Relaxed structures from a DFT study of interstitial Ag in Pb2ZrTiO6 (R3m)

They can include metastable forms and reference structures, such as a clean host or a free molecule. Learned potentials proposed many of the starting structures, and made any amorphous part.

A periodic cell (1 Ag, 36 O, 12 Pb, 6 Ti and 6 Zr atoms, charge +1), relaxed in HSE06 with forces of up to 0.16 eV/Å left:
61
Lattice="5.7339 -6.621 -4.7477 -2.867 8.2762 -4.7477 5.7339 6.621 4.7477" pbc="T T T"
O 4.201 2.356 -7.58
Pb 2.333 4.676 -7.153
Ti 2.93 1.595 -6.23
O 5.569 -1.641 -5.372
O 2.775 3.277 -5.298
O 1.397 5.776 -5.296
O 7.196 5.877 -5.254
O 4.198 0.818 -5.226
O 4.386 5.828 -5.164
Pb 5.87 3.321 -4.921
Pb 3.038 -1.656 -4.796
Pb 0.031 3.271 -4.757
Zr 2.887 4.966 -3.961
Ag 7.143 -2.508 -3.897
Zr 5.745 0.046 -3.851
Zr 8.626 4.958 -3.885
O 4.209 -0.885 -2.879
O 5.631 1.795 -2.877
O 1.295 4.044 -2.892
O 6.978 4.14 -2.902
O 1.459 8.899 -2.917
O 4.134 8.988 -2.867
O 7.179 9.089 -2.876
O 8.456 6.681 -2.806
O 4.191 4.053 -2.714
O 2.732 6.571 -2.717
O 7.224 -0.651 -2.634
Pb 8.734 1.469 -2.546
Pb 2.956 1.802 -2.465
Pb 0.169 6.619 -2.482
Pb 6.012 6.664 -2.549
Ti -0.07 3.27 -1.558
Ti 5.79 3.26 -1.561
Ti 8.581 -1.657 -1.45
Ti 2.775 -1.625 -1.487
Ti 2.856 8.342 -1.548
Pb 3.328 5.244 -0.728
O 1.376 2.337 -0.627
O 7.12 2.442 -0.593
O 5.649 4.956 -0.589
O 1.33 7.514 -0.557
O 7.115 7.463 -0.56
O 2.69 9.937 -0.589
O 2.929 -0.065 -0.532
O 8.733 -0.005 -0.52
O 4.333 2.386 -0.537
O 10.035 2.481 -0.541
O 4.171 7.433 -0.519
O 4.299 12.408 -0.516
Pb 5.558 0.02 -0.187
Pb 11.368 0.054 -0.064
Zr 8.443 1.611 0.823
Zr 2.839 1.606 0.88
Zr 5.799 6.597 0.878
O 8.646 3.343 1.891
O 4.259 5.723 1.898
O 7.225 5.686 1.926
O 5.625 8.337 1.876
O 4.311 10.621 1.876
O 3.057 3.213 2.123
Pb 5.543 3.478 2.249

A periodic cell (1 Ag, 36 O, 12 Pb, 6 Ti and 6 Zr atoms, net moment 1 μB), relaxed in HSE06:
61
Lattice="5.7339 -6.621 -4.7477 -2.867 8.2762 -4.7477 5.7339 6.621 4.7477" pbc="T T T"
O 4.19 2.271 -7.656
Ti 2.841 1.715 -6.22
O 5.752 -1.67 -5.279
O 4.265 0.867 -5.287
O 2.813 3.338 -5.307
O 4.09 5.919 -5.274
O 1.293 5.831 -5.161
O 7.007 5.764 -5.103
Pb 5.927 3.523 -5.01
Pb 0.143 3.377 -4.74
Zr 5.61 0.047 -3.859
Zr 2.941 4.981 -3.9
Zr 8.624 4.934 -3.822
O 7.168 -0.891 -2.908
O 0.138 1.825 -2.857
O 7.214 8.995 -2.859
O 1.429 4.117 -2.774
O 4.394 4.094 -2.838
O 7.082 4.051 -2.846
O 8.498 6.637 -2.769
O 1.368 8.935 -2.834
O 4.134 9.154 -2.814
O 4.226 -0.901 -2.743
O 5.83 1.701 -2.749
O 2.883 6.677 -2.719
O 8.332 -3.455 -2.607
Pb 5.939 -3.134 -2.52
Pb 8.517 1.444 -2.517
Pb 5.925 6.562 -2.504
Pb -0.106 6.878 -2.524
Pb 2.715 1.742 -2.431
Pb 3.318 11.398 -2.333
Ti 5.767 3.244 -1.601
Ti 2.953 -1.619 -1.484
Ti 8.583 -1.628 -1.483
Ti -0.115 3.286 -1.498
Ti 2.917 8.252 -1.506
Pb 2.308 5.205 -0.678
O 2.698 -0.012 -0.558
O 4.308 2.382 -0.584
O 5.892 5.082 -0.632
O 2.742 9.938 -0.55
O 8.348 0.144 -0.515
O 1.398 2.499 -0.538
O 10.031 2.473 -0.525
O 7.121 2.638 -0.458
O 1.424 7.397 -0.535
O 4.242 7.555 -0.473
O 7.154 7.553 -0.531
O 4.223 12.448 -0.494
Pb 5.848 0.029 -0.077
Pb 8.348 4.927 -0.081
Zr 2.831 1.621 0.845
Zr 8.679 1.64 0.858
Ag 4.283 4.155 0.856
Zr 5.72 6.693 0.874
O 7.236 5.774 1.837
O 4.409 10.673 1.91
O 8.485 3.38 1.982
O 4.265 6.053 2.108
Pb 5.781 6.49 4.653

A periodic cell (1 Ag, 36 O, 12 Pb, 6 Ti and 6 Zr atoms, charge -1), relaxed in HSE06 with forces of up to 0.14 eV/Å left:
61
Lattice="5.7339 -6.621 -4.7477 -2.867 8.2762 -4.7477 5.7339 6.621 4.7477" pbc="T T T"
O 4.229 2.219 -7.616
O 5.39 4.702 -7.246
Ti 2.839 1.678 -6.237
O 5.726 -1.693 -5.283
O 4.253 0.85 -5.258
O 2.839 3.338 -5.346
O 4.17 5.941 -5.294
O 1.338 5.866 -5.178
O 7.033 5.868 -5.171
Pb 5.876 3.463 -5.04
Pb 0.162 3.249 -4.739
Zr 5.639 0.039 -3.864
Zr 2.945 4.988 -3.933
Zr 8.619 4.94 -3.837
O 7.204 -0.911 -2.904
O 0.167 1.813 -2.875
O 7.064 4.065 -2.905
O 7.218 8.983 -2.868
O 1.425 4.105 -2.838
O 4.374 4.088 -2.848
O 2.914 6.679 -2.752
O 1.376 8.925 -2.821
O 4.156 9.133 -2.795
O 4.23 -0.869 -2.746
O 5.785 1.686 -2.737
O 8.476 6.577 -2.698
Pb 5.958 -3.186 -2.527
Pb 8.562 1.608 -2.487
Pb 2.671 1.695 -2.472
Pb 5.908 6.576 -2.501
Pb -0.111 6.813 -2.517
Pb 3.336 11.429 -2.336
Ti 8.672 -1.588 -1.595
Ti 5.728 3.256 -1.601
Ti 2.977 -1.626 -1.495
Ti -0.089 3.291 -1.493
Ti 2.889 8.283 -1.527
O 5.928 5.072 -0.701
Pb 2.378 5.249 -0.693
O 2.721 0.014 -0.593
O 4.312 2.446 -0.554
O 2.716 9.937 -0.564
O 8.285 0.091 -0.482
O 10.04 2.447 -0.537
O 1.392 2.504 -0.514
O 7.148 2.643 -0.471
O 1.4 7.412 -0.549
O 7.115 7.563 -0.51
O 4.244 12.486 -0.483
O 4.19 7.52 -0.422
Pb 5.911 -0.026 -0.13
Pb 8.323 4.94 -0.108
Zr 2.836 1.576 0.838
Zr 8.673 1.634 0.854
Zr 5.607 6.583 0.893
Ag 4.201 4.168 0.97
O 7.194 5.768 1.846
O 4.367 10.639 1.907
O 8.53 3.398 1.96
O 4.304 6.438 2.495
Pb 5.755 6.499 4.534

A periodic cell (1 Ag, 36 O, 12 Pb, 6 Ti and 6 Zr atoms, charge +6, net moment 1 μB), relaxed in DD-RSH-CAM:
61
Lattice="5.7339 -6.621 -4.7477 -2.867 8.2762 -4.7477 5.7339 6.621 4.7477" pbc="T T T"
O 3.017 0.205 -7.627
O 4.108 2.812 -7.65
Ag 1.303 4.053 -6.397
Ti 2.861 1.465 -6.186
O 4.389 5.628 -5.357
O 1.491 5.765 -5.419
O 7.295 5.926 -5.353
O 5.585 -1.672 -5.326
O 4.341 0.925 -5.293
O 2.66 3.209 -5.252
Pb 3.029 -1.749 -4.915
Pb 5.699 3.327 -4.821
Zr 5.706 0.019 -3.916
Zr 2.853 4.979 -3.906
Zr 8.419 5.081 -3.833
O 1.082 4.193 -3.053
O 4.12 9.111 -2.996
O 7.118 -1.062 -2.873
O 5.857 1.718 -2.865
O 4.203 3.901 -2.878
O 6.913 4.222 -2.863
O 4.082 -0.778 -2.847
O 2.959 6.66 -2.793
Pb 6.536 -3.188 -2.664
O 1.466 8.993 -2.734
O 7.02 9.008 -2.693
Pb 8.388 1.67 -2.629
Pb 2.93 1.872 -2.575
Pb 0.015 6.413 -2.573
Pb 5.621 6.811 -2.405
Pb 3.092 11.468 -2.409
Ti 8.826 -1.595 -1.563
Ti 2.915 -1.498 -1.602
Ti 2.729 8.279 -1.552
Ti 5.724 3.376 -1.521
Ti -0.01 3.279 -1.42
O 8.441 -0.034 -0.611
O 4.354 2.386 -0.599
O 1.466 2.542 -0.608
O 7.181 2.61 -0.607
O 5.508 5.006 -0.551
O 4.556 7.875 -0.551
O 10.145 2.399 -0.459
O 7.337 7.19 -0.49
O 1.593 7.341 -0.463
O 2.749 -0.145 -0.397
O 2.826 9.871 -0.44
O 4.547 11.862 -0.406
Pb 5.889 -0.084 -0.153
Pb 2.997 5.002 -0.156
Pb 0.154 0.251 -0.08
Pb 5.078 9.842 0.31
Zr 8.509 1.599 0.661
Zr 3.07 1.618 0.785
Zr 5.827 6.558 0.912
O 2.985 3.424 1.822
O 4.117 5.88 1.837
O 5.717 8.427 1.824
O 8.62 3.313 1.906
O 4.095 10.617 2.04
O 7.1 5.575 2.116

A periodic cell (1 Ag, 36 O, 12 Pb, 6 Ti and 6 Zr atoms, charge +5), relaxed in DD-RSH-CAM:
61
Lattice="5.7339 -6.621 -4.7477 -2.867 8.2762 -4.7477 5.7339 6.621 4.7477" pbc="T T T"
O 4.284 2.404 -7.554
Ti 2.713 1.61 -6.293
O 5.749 -1.643 -5.319
O 2.819 3.236 -5.349
O 1.401 5.728 -5.275
O 4.271 0.929 -5.163
O 4.378 5.764 -5.234
O 7.196 5.958 -5.155
O 4.453 -4.086 -5.081
Pb 5.426 3.044 -5.024
Zr 2.906 4.896 -4.093
Zr 5.602 -0.034 -3.955
Zr 8.361 4.888 -3.82
Pb -0.56 6.82 -3.172
O 7.472 -0.972 -3.066
O 4.286 3.775 -2.956
O 4.296 -0.976 -2.774
O 5.988 1.645 -2.809
O 1.366 4.152 -2.786
O 8.679 6.686 -2.829
O 1.586 8.943 -2.842
O 4.241 9.029 -2.753
O 7.226 8.995 -2.85
Pb 5.466 -3.387 -2.71
Pb 8.409 1.346 -2.657
O 2.97 6.503 -2.699
O 0.134 1.73 -2.572
O 6.991 4.298 -2.539
Pb 2.812 1.956 -2.375
Pb 5.496 6.562 -2.358
Ti 2.886 -1.568 -1.635
Ti 5.723 3.147 -1.58
Ti -0.289 3.331 -1.646
Ag 1.52 5.747 -1.617
Ti 2.944 8.433 -1.465
Ti 8.601 -1.719 -1.356
O 8.612 0.019 -0.591
O 7.178 7.223 -0.577
O 4.492 2.175 -0.541
O 5.12 4.846 -0.501
O 1.524 7.377 -0.507
O 2.782 9.925 -0.46
O 2.861 -0.106 -0.447
O 7.17 2.624 -0.445
O 1.994 3.006 -0.351
O 4.316 7.554 -0.427
Pb 5.636 10.329 -0.398
O 4.357 12.342 -0.45
Pb 8.4 4.976 -0.256
Pb 11.147 0.011 -0.152
Pb 5.562 0.052 -0.083
Pb 3.203 4.675 0.391
Zr 8.492 1.653 0.829
Zr 5.751 6.824 0.936
Zr 2.935 1.604 0.957
O 7.244 5.601 1.845
O 4.346 5.75 1.969
O 4.241 10.661 1.992
O 3.186 3.344 2.081
O 8.679 3.26 2.066
Pb 5.82 3.509 2.32

A periodic cell (1 Ag, 36 O, 12 Pb, 6 Ti and 6 Zr atoms, charge +4, net moment 1 μB), relaxed in DD-RSH-CAM with forces of up to 0.11 eV/Å left:
61
Lattice="5.7339 -6.621 -4.7477 -2.867 8.2762 -4.7477 5.7339 6.621 4.7477" pbc="T T T"
O 4.401 2.332 -7.496
Ti 2.819 1.58 -6.198
O 5.773 -1.677 -5.267
O 2.955 3.248 -5.306
O 1.472 5.656 -5.319
O 4.404 5.822 -5.175
O 7.244 5.865 -5.247
O 4.282 0.92 -5.141
Pb 5.512 2.986 -5.005
Zr 2.931 4.928 -4.09
Zr 5.633 -0.07 -3.85
Zr 8.437 4.866 -3.85
Pb -0.611 6.929 -3.32
O 7.375 -0.796 -2.793
O 5.89 1.694 -2.839
O 4.344 3.95 -2.809
O 1.405 4.146 -2.805
O 2.807 6.614 -2.802
O 8.728 6.686 -2.824
O 1.61 9.116 -2.813
O 7.324 9.094 -2.845
O 4.305 -0.888 -2.653
O 0.1 1.763 -2.747
O 4.299 8.916 -2.715
Pb 5.419 -3.506 -2.618
O 7.124 4.109 -2.637
Pb 8.301 1.528 -2.513
Pb 2.762 1.884 -2.404
Pb 5.537 6.649 -2.359
Ti 2.878 -1.677 -1.706
Ag 1.362 5.806 -1.72
Ti 5.648 3.305 -1.573
Ti 2.871 8.43 -1.561
Ti -0.157 3.207 -1.515
Ti 8.52 -1.668 -1.425
O 1.444 7.407 -0.557
O 7.202 7.354 -0.573
O 8.737 -0.007 -0.495
O 4.342 2.331 -0.548
O 1.463 2.476 -0.508
O 7.199 2.466 -0.489
O 5.741 4.861 -0.466
O 4.309 7.357 -0.489
O 2.9 9.882 -0.457
O 10.099 2.492 -0.421
O 4.445 12.373 -0.375
O 2.982 -0.163 -0.325
Pb 8.272 4.754 -0.325
Pb 11.106 0.019 -0.215
Pb 5.43 0.067 -0.17
Pb 5.563 10.152 -0.081
Pb 3.194 5.004 0.219
Zr 8.478 1.591 0.889
Zr 2.826 1.771 0.869
Zr 5.794 6.739 0.897
O 4.378 10.688 1.936
O 8.687 3.348 1.953
O 3.025 3.419 1.997
O 4.404 5.708 1.976
O 7.287 5.689 1.957
Pb 5.57 3.506 2.32

A periodic cell (1 Ag, 36 O, 12 Pb, 6 Ti and 6 Zr atoms, charge +3), relaxed in DD-RSH-CAM with forces of up to 0.19 eV/Å left:
61
Lattice="5.7339 -6.621 -4.7477 -2.867 8.2762 -4.7477 5.7339 6.621 4.7477" pbc="T T T"
O 4.209 2.422 -7.624
Ag 1.396 4.11 -6.437
Ti 2.974 1.536 -6.284
O 4.263 0.785 -5.289
O 2.788 3.256 -5.297
O 1.37 5.745 -5.313
O 7.154 5.743 -5.336
O 4.366 5.806 -5.281
O 5.652 -1.725 -5.226
Pb 3.119 -1.601 -4.829
Pb 5.799 3.466 -4.803
Pb 2.922 8.183 -4.795
Zr 5.778 0.106 -3.867
Zr 2.883 4.949 -3.889
Zr 8.58 5.052 -3.86
Pb 6.331 -2.961 -3.056
O 7.234 -0.879 -2.856
O 4.196 -0.825 -2.877
O 5.686 1.794 -2.862
O 4.291 4.018 -2.864
O 7 4.179 -2.88
O 2.764 6.679 -2.887
O 8.51 6.765 -2.851
O 4.183 8.999 -2.915
O 1.308 4.118 -2.784
O 1.509 9.014 -2.83
O 7.15 9.109 -2.809
Pb 8.75 1.653 -2.476
Pb 3.073 1.806 -2.485
Pb 0.226 6.556 -2.474
Pb 5.818 6.677 -2.404
Ti 8.654 -1.652 -1.477
Ti 2.79 -1.533 -1.52
Ti 0.058 3.317 -1.518
Ti 5.765 3.332 -1.522
Ti 2.846 8.295 -1.528
O 8.593 -0.014 -0.582
O 10.004 2.442 -0.577
O 4.285 2.475 -0.585
O 7.127 2.5 -0.583
O 5.614 4.958 -0.57
O 1.433 7.415 -0.591
O 7.197 7.365 -0.569
O 4.265 12.447 -0.564
O 2.836 -0.026 -0.526
O 1.337 2.46 -0.476
O 4.267 7.452 -0.548
O 2.875 9.892 -0.532
Pb 0.117 0.186 -0.062
Pb 3.153 5.092 -0.143
Pb 5.298 9.714 0.115
Zr 8.482 1.618 0.704
Zr 2.964 1.615 0.877
Zr 5.838 6.583 0.874
O 8.613 3.318 1.937
O 2.851 3.397 1.865
O 7.235 5.64 1.923
O 4.253 5.724 1.868
O 5.65 8.328 1.913
O 4.278 10.686 1.925
Pb 5.782 3.406 2.337

A periodic cell (1 Ag, 36 O, 12 Pb, 6 Ti and 6 Zr atoms, charge +2, net moment 1 μB), relaxed in DD-RSH-CAM:
61
Lattice="5.7339 -6.621 -4.7477 -2.867 8.2762 -4.7477 5.7339 6.621 4.7477" pbc="T T T"
O 4.188 2.36 -7.595
Pb 2.33 4.683 -7.135
Ti 2.939 1.592 -6.233
O 5.636 -1.686 -5.3
O 2.746 3.262 -5.308
O 1.352 5.754 -5.299
O 7.132 5.786 -5.285
O 4.215 0.805 -5.247
O 4.346 5.808 -5.193
Pb 0.083 3.278 -4.778
Pb 5.891 3.349 -4.849
Pb 2.973 -1.662 -4.74
Ag 7.141 -2.501 -4.016
Zr 2.884 4.959 -3.964
Zr 5.696 0.072 -3.858
Zr 8.635 4.957 -3.876
O 4.179 -0.868 -2.864
O 5.66 1.787 -2.862
O 1.302 4.038 -2.896
O 6.993 4.135 -2.893
O 1.454 8.93 -2.874
O 4.12 9.002 -2.877
O 7.167 9.078 -2.888
O 2.727 6.586 -2.754
O 8.447 6.696 -2.837
O 7.199 -0.798 -2.744
O 4.205 4.04 -2.743
Pb 8.738 1.405 -2.523
Pb 0.223 6.635 -2.46
Pb 6.036 6.686 -2.53
Pb 2.985 1.847 -2.44
Ti -0.126 3.254 -1.62
Ti 2.794 -1.603 -1.475
Ti 5.805 3.261 -1.538
Ti 2.862 8.363 -1.512
Ti 8.565 -1.692 -1.441
Pb 3.38 5.284 -0.755
O 8.606 -0.028 -0.556
O 1.372 2.413 -0.553
O 4.323 2.38 -0.555
O 10.021 2.439 -0.589
O 7.108 2.451 -0.567
O 5.665 4.952 -0.579
O 7.134 7.449 -0.569
O 1.351 7.497 -0.555
O 4.249 12.416 -0.557
O 2.857 -0.063 -0.515
O 4.199 7.441 -0.531
O 2.733 9.922 -0.547
Pb 5.644 0.03 -0.095
Pb 11.423 0.059 -0.011
Zr 8.458 1.606 0.819
Zr 2.869 1.584 0.886
Zr 5.802 6.604 0.884
O 8.637 3.341 1.868
O 7.217 5.647 1.903
O 4.273 5.768 1.926
O 5.655 8.355 1.876
O 4.338 10.669 1.902
O 2.912 3.305 2.01
Pb 5.647 3.533 2.295

A periodic cell (1 Ag, 36 O, 12 Pb, 6 Ti and 6 Zr atoms, charge +1), relaxed in DD-RSH-CAM:
61
Lattice="5.7339 -6.621 -4.7477 -2.867 8.2762 -4.7477 5.7339 6.621 4.7477" pbc="T T T"
O 4.194 2.361 -7.591
Pb 2.322 4.669 -7.146
Ti 2.939 1.593 -6.227
O 5.564 -1.652 -5.385
O 2.775 3.272 -5.312
O 1.391 5.762 -5.313
O 7.178 5.852 -5.26
O 4.214 0.819 -5.245
O 4.379 5.826 -5.181
Pb 5.882 3.331 -4.885
Pb 3.054 -1.653 -4.773
Pb 0.03 3.282 -4.74
Zr 2.888 4.961 -3.963
Ag 7.131 -2.511 -3.914
Zr 8.627 4.963 -3.885
Zr 5.75 0.06 -3.841
O 4.217 -0.876 -2.89
O 5.652 1.805 -2.88
O 1.301 4.041 -2.906
O 6.985 4.145 -2.894
O 1.46 8.915 -2.911
O 4.127 8.993 -2.864
O 7.174 9.099 -2.887
O 8.458 6.688 -2.814
O 4.195 4.055 -2.725
O 2.722 6.574 -2.737
O 7.235 -0.653 -2.645
Pb 8.736 1.451 -2.518
Pb 0.17 6.604 -2.455
Pb 6.024 6.669 -2.519
Pb 2.943 1.805 -2.439
Ti -0.074 3.263 -1.569
Ti 5.789 3.26 -1.558
Ti 2.771 -1.623 -1.483
Ti 2.854 8.344 -1.545
Ti 8.568 -1.655 -1.439
Pb 3.337 5.258 -0.723
O 1.373 2.328 -0.643
O 4.323 2.38 -0.557
O 7.108 2.442 -0.585
O 10.034 2.468 -0.572
O 5.638 4.952 -0.583
O 7.128 7.446 -0.571
O 1.332 7.5 -0.566
O 2.696 9.927 -0.578
O 2.93 -0.07 -0.532
O 8.707 -0.01 -0.518
O 4.17 7.423 -0.535
O 4.294 12.415 -0.523
Pb 5.545 0.019 -0.152
Pb 11.364 0.061 -0.036
Zr 8.429 1.609 0.825
Zr 2.839 1.601 0.888
Zr 5.81 6.591 0.883
O 8.659 3.347 1.874
O 4.276 5.738 1.916
O 7.237 5.69 1.928
O 5.634 8.344 1.85
O 4.329 10.637 1.856
O 3.057 3.226 2.104
Pb 5.519 3.487 2.274

A periodic cell (1 Ag, 36 O, 12 Pb, 6 Ti and 6 Zr atoms, net moment 1 μB), relaxed in DD-RSH-CAM with forces of up to 0.18 eV/Å left:
61
Lattice="5.7339 -6.621 -4.7477 -2.867 8.2762 -4.7477 5.7339 6.621 4.7477" pbc="T T T"
O 4.196 2.287 -7.652
Ti 2.835 1.724 -6.213
O 5.765 -1.688 -5.267
O 4.265 0.854 -5.313
O 2.813 3.321 -5.292
O 4.103 5.885 -5.277
O 1.303 5.822 -5.195
O 7.022 5.725 -5.131
Pb 5.935 3.556 -4.978
Pb 0.152 3.407 -4.711
Zr 5.588 0.05 -3.856
Zr 2.946 4.982 -3.888
Zr 8.637 4.933 -3.816
O 7.147 -0.867 -2.895
O 0.107 1.836 -2.866
O 7.079 4.067 -2.859
O 5.816 1.719 -2.787
O 1.429 4.118 -2.779
O 4.398 4.109 -2.832
O 8.503 6.657 -2.813
O 1.369 8.95 -2.833
O 7.223 9.017 -2.847
O 4.131 9.161 -2.815
O 4.207 -0.884 -2.747
O 2.883 6.692 -2.743
Pb 5.946 -3.125 -2.495
Pb 8.505 1.432 -2.483
Pb 5.917 6.56 -2.459
Pb -0.109 6.899 -2.493
Pb 2.713 1.734 -2.402
Pb 3.32 11.379 -2.295
Ti 5.768 3.23 -1.619
Ti 2.949 -1.62 -1.481
Ti 8.595 -1.632 -1.49
Ti -0.12 3.285 -1.494
Ti 2.92 8.247 -1.504
O 4.304 2.37 -0.619
O 1.394 2.481 -0.563
O 5.902 5.066 -0.634
Pb 2.283 5.214 -0.642
O 1.432 7.375 -0.556
O 7.16 7.535 -0.551
O 2.698 -0.029 -0.548
O 8.364 0.142 -0.499
O 10.03 2.474 -0.527
O 7.111 2.612 -0.491
O 4.249 7.529 -0.506
O 2.762 9.918 -0.542
O 4.241 12.425 -0.502
Pb 8.319 4.923 -0.051
Pb 5.854 0.027 -0.037
Pb 2.922 14.769 -0.046
Zr 2.833 1.624 0.845
Ag 4.325 4.145 0.82
Zr 8.689 1.642 0.865
Zr 5.711 6.709 0.884
O 7.219 5.785 1.837
O 4.417 10.691 1.924
O 8.459 3.397 1.955
O 2.602 3.198 2.082
O 4.245 6.056 2.076

A periodic cell (36 O, 12 Pb, 6 Ti and 6 Zr atoms), relaxed in DD-RSH-CAM with forces of up to 0.12 eV/Å left:
60
Lattice="5.7339 -6.621 -4.7477 -2.867 8.2762 -4.7477 5.7339 6.621 4.7477" pbc="T T T"
O 4.234 2.399 -7.65
Ti 2.85 1.698 -6.246
O 4.293 0.843 -5.353
O 5.752 -1.678 -5.316
O 2.854 3.297 -5.33
O 1.395 5.8 -5.323
O 4.268 5.81 -5.346
O 7.107 5.804 -5.298
Pb 0.064 3.312 -4.728
Pb 5.79 3.358 -4.74
Pb -2.788 8.273 -4.745
Zr 5.649 0.032 -3.881
Zr 2.891 4.991 -3.868
Zr 8.646 4.962 -3.872
O 4.186 -0.909 -2.873
O 7.175 -0.87 -2.924
O 5.765 1.767 -2.889
O 1.397 4.043 -2.893
O 4.395 4.093 -2.887
O 7.096 4.107 -2.9
O 2.874 6.73 -2.89
O 8.584 6.706 -2.901
O 1.465 9.018 -2.887
O 7.245 9.038 -2.873
O 4.182 9.103 -2.9
Pb 5.821 -3.193 -2.413
Pb 8.495 1.633 -2.396
Pb 2.695 1.758 -2.426
Pb 5.834 6.578 -2.407
Pb 0.018 6.796 -2.425
Ti 8.657 -1.665 -1.499
Ti 2.893 -1.622 -1.492
Ti 5.696 3.302 -1.495
Ti -0.059 3.35 -1.486
Ti 2.889 8.273 -1.49
O 2.795 -0.019 -0.582
O 8.53 0.003 -0.59
O 1.409 2.485 -0.591
O 4.298 2.493 -0.576
O 7.139 2.49 -0.596
O 10.026 2.489 -0.58
O 5.77 4.964 -0.6
O 1.441 7.445 -0.589
O 7.182 7.447 -0.589
O 4.282 7.453 -0.581
O 2.856 9.925 -0.595
O 4.279 12.418 -0.599
Pb 5.788 0.012 0.008
Pb 2.733 5.014 -0.003
Pb 8.504 4.965 0.003
Zr 8.642 1.643 0.873
Zr 2.886 1.692 0.868
Zr 5.677 6.611 0.88
O 8.496 3.393 1.849
O 7.208 5.732 1.844
O 5.778 8.357 1.849
O 2.779 3.419 1.869
O 4.166 5.753 1.879
O 4.41 10.695 1.87
Pb 5.922 3.272 2.318

A periodic cell (1 Ag, 36 O, 12 Pb, 6 Ti and 6 Zr atoms, charge -1), relaxed in HSE06 with forces of up to 0.12 eV/Å left:
61
Lattice="5.7339 -6.621 -4.7477 -2.867 8.2762 -4.7477 5.7339 6.621 4.7477" pbc="T T T"
O 4.225 2.286 -7.639
Ti 2.814 1.694 -6.223
O 4.241 0.805 -5.293
O 2.821 3.29 -5.296
O 4.13 5.871 -5.283
O 5.76 -1.729 -5.222
O 1.306 5.781 -5.206
O 7.026 5.769 -5.127
Pb 5.937 3.532 -4.963
Pb 0.066 3.39 -4.718
Zr 5.628 0.048 -3.866
Zr 2.919 4.956 -3.943
Zr 8.614 4.95 -3.806
O 4.176 9.202 -2.866
O 4.21 -0.909 -2.768
O 7.151 -0.867 -2.836
O 5.783 1.726 -2.792
O 1.436 4.079 -2.767
O 4.383 4.1 -2.838
O 7.077 4.063 -2.836
O 2.875 6.605 -2.764
O 8.545 6.689 -2.811
O 1.388 8.957 -2.818
O 7.235 9.028 -2.85
Pb 5.945 -3.102 -2.539
Pb 8.529 1.424 -2.506
Pb -0.145 6.877 -2.51
Pb 2.758 1.77 -2.428
Pb 5.738 6.581 -2.411
Pb 3.287 11.388 -2.303
Ti 5.792 3.244 -1.601
Ti 2.94 -1.612 -1.475
Ti 8.599 -1.635 -1.483
Ti -0.101 3.287 -1.48
Ti 2.879 8.272 -1.547
Pb 2.332 5.271 -0.743
O 4.293 2.351 -0.606
O 10.024 2.468 -0.552
O 5.889 5.05 -0.613
O 2.747 -0.032 -0.531
O 8.381 0.13 -0.511
O 1.389 2.443 -0.547
O 7.106 2.573 -0.497
O 1.349 7.345 -0.515
O 4.331 7.49 -0.524
O 7.171 7.496 -0.536
O 2.786 10.018 -0.493
O 4.249 12.456 -0.502
Pb 5.891 0.044 -0.069
Pb 8.38 4.993 -0.025
Pb 2.899 14.782 -0.042
Zr 2.843 1.626 0.841
Ag 4.284 4.166 0.822
Zr 8.684 1.657 0.863
Zr 5.707 6.713 0.89
O 8.472 3.409 1.938
O 7.242 5.801 1.856
O 5.815 8.46 1.87
O 4.429 10.732 1.925
O 2.603 3.195 2.102
O 4.249 6.071 2.119

A periodic cell (1 Ag, 36 O, 12 Pb, 6 Ti and 6 Zr atoms, charge -1), relaxed in DD-RSH-CAM:
61
Lattice="5.7339 -6.621 -4.7477 -2.867 8.2762 -4.7477 5.7339 6.621 4.7477" pbc="T T T"
O 4.228 2.23 -7.619
O 5.379 4.716 -7.28
Ti 2.837 1.684 -6.237
O 5.754 -1.713 -5.269
O 4.258 0.829 -5.289
O 2.848 3.323 -5.339
O 4.181 5.922 -5.301
O 1.344 5.849 -5.209
O 7.034 5.845 -5.205
Pb 5.893 3.499 -5.015
Pb 0.172 3.265 -4.713
Zr 5.629 0.041 -3.852
Zr 2.95 4.984 -3.925
Zr 8.632 4.938 -3.822
O 7.195 -0.886 -2.887
O 0.128 1.822 -2.885
O 1.424 4.093 -2.853
O 7.057 4.085 -2.912
O 7.226 9.011 -2.858
O 4.209 -0.859 -2.755
O 5.767 1.711 -2.773
O 4.379 4.11 -2.844
O 2.902 6.693 -2.776
O 1.376 8.94 -2.807
O 4.151 9.135 -2.801
O 8.472 6.602 -2.742
Pb 5.969 -3.186 -2.505
Pb 8.569 1.593 -2.45
Pb 5.921 6.554 -2.468
Pb -0.121 6.838 -2.491
Pb 2.669 1.695 -2.441
Pb 3.328 11.419 -2.316
Ti 8.674 -1.591 -1.607
Ti 5.726 3.241 -1.605
Ti 2.981 -1.626 -1.492
Ti -0.093 3.29 -1.485
Ti 2.89 8.283 -1.53
O 5.932 5.059 -0.688
Pb 2.371 5.26 -0.688
O 2.729 -0.002 -0.583
O 4.303 2.442 -0.577
O 1.405 7.393 -0.562
O 2.729 9.924 -0.554
O 8.306 0.085 -0.469
O 1.387 2.475 -0.543
O 10.032 2.45 -0.54
O 7.134 2.621 -0.501
O 7.122 7.555 -0.528
O 4.246 12.476 -0.497
O 4.185 7.5 -0.45
Pb 5.939 -0.04 -0.104
Pb 8.305 4.941 -0.073
Zr 2.839 1.572 0.848
Zr 8.681 1.631 0.866
Zr 5.6 6.602 0.903
Ag 4.218 4.174 0.95
O 7.181 5.785 1.846
O 8.5 3.413 1.935
O 4.378 10.665 1.924
O 4.295 6.43 2.491
Pb 5.755 6.483 4.562
